Computed values

Crystal; Space group; System; Functional; Remark; Calculated band gap Eg [eV]; experiment
SnGeS2; P1; -; r2SCAN+rVV10; -; 1.06; -
tetragonal GeSb₂Se₄; I4̄m2; at 6 GPa; revPBE; doubtful: so small a gap may close between the k-points; 0.08; -
hexagonal BaS; P6₃/mmc; started as NiAs type; DFT (LDA); -; 2.11; BaS (Fm-3m): band gap 3.88 eV
monoclinic SnBaN₂C₂S₂Cl₂; Pm; -; DFT-PBEsol; -; 2.48; -
cristobalite-type BAsO₄; -; -; hybrid DFT (HSE06); -; 6.30; -
triclinic PtPd₃Se₄S₄; P1̄; -1.5% biaxial strain in the (001) plane; hybrid DFT (HSE06); -; 1.05; -
orthorhombic GaZn₂AgS₄; Pmn2₁; -; HSE06@PBE; -; 2.82; -
rutile TiO₂; -; -1.5% uniaxial strain along [001]; hybrid DFT (HSE06); -; 3.43; unstrained TiO2 (rutile, P42/mnm): band gap 3.0 eV (direct)
Bi₂Te₂Se; -; sheet, +0.8% biaxial strain in its plane; DFT (LDA); doubtful: the k-points may have missed a band edge, or a crossing of bands; 0.75; -
tetragonal NbAlPbLaO₆; P4/nmm; -; optB86b-vdW; -; 0.00; -
C40 CrSi₂; -; -; DFT (r2SCAN); -; 0.58; band gap 0.35 eV
orthorhombic Al₃CdPd₂; Fmm2; -; DFT-PBEsol; -; 0.00; -
HfTi7Si7Ge; Pm; at 1.5 GPa; DFT-PBEsol; -; 0.00; -
trigonal ordered Sn₀.₅Si₄.₅C; P3; -1% biaxial strain in the (0001) plane; DFT-PBEsol; -; 0.65; -
tetragonal SrNa₄Se₂F₂; P4/mmm; -; PBE+D3(BJ); -; 1.41; -
rhombohedral Zn₅CdMg₂Se₈; R3m; -2% biaxial strain in the (0001) plane; DFT-PBE; -; 0.92; -